Simulation summary

r2SCAN gives tetragonal LiAgO (I4/mmm) a calculated direct band gap of 2.06 eV.

r2SCAN, Reuss's bound at 300 K gives cubic Sc₃Al₅O₁₂ (Ia3̄d) a r2SCAN Reuss-averaged bulk modulus at 300 K of 185.1 GPa.

r2SCAN predicts that monoclinic Nb₂Te₂S (P2₁/m) has an incompressibility of 65 GPa.

HSE06 gives orthorhombic CaGaO(BO₃) (Ccc2) a BTE-calculated a-axis lattice thermal conductivity κ_L at T = 300 K at the HSE06 level of 3.38 W m⁻¹ K⁻¹, a b-axis lattice thermal conductivity at 300 K (HSE06, phonon BTE) of 3.09 W m⁻¹ K⁻¹, a component of the lattice thermal conductivity tensor along c at 300 K (DFT-HSE06, BTE) of 4.08 W m⁻¹ K⁻¹, a phonon mean free path at which the normalized cumulative κ_L reaches 0.5 (BTE with HSE06, T = 300 K) of 40.8 nm, an average isotopically pure lattice thermal conductivity at 300 K (BTE, HSE06) of 3.53 W m⁻¹ K⁻¹ and a relative contribution of four-phonon processes to the scattering of heat-carrying modes at 300 K, from the Boltzmann transport equation with HSE06 of 15.2 %.

Ziman's formula (on r2SCAN's electron-phonon coupling, with PBEsol's spin-orbit correction) gives tetragonal TaMo₂ (I4/mmm) a temperature coefficient of the phonon-limited resistivity at 300 K (r2SCAN, with any spin-orbit correction) of 0.378 % per K.

HSE06 predicts that monoclinic Ca₂TiSnO₆ (P2₁/c) has a calculated direct band gap of 4.96 eV and a calculated E_gap with SO coupling of 4.84 eV.

r2SCAN+U gives monoclinic LiFeGe₂O₆ (C2/c) a mean atomic volume of 11.4 Å³/atom. In experiments on LiFeGe2O6 (P21/c), the volume is 11.13 Å³/atom (diffraction).

r2SCAN gives a (310)-oriented A15 V₃Pt surface a γ_surf of 2.79 J/m².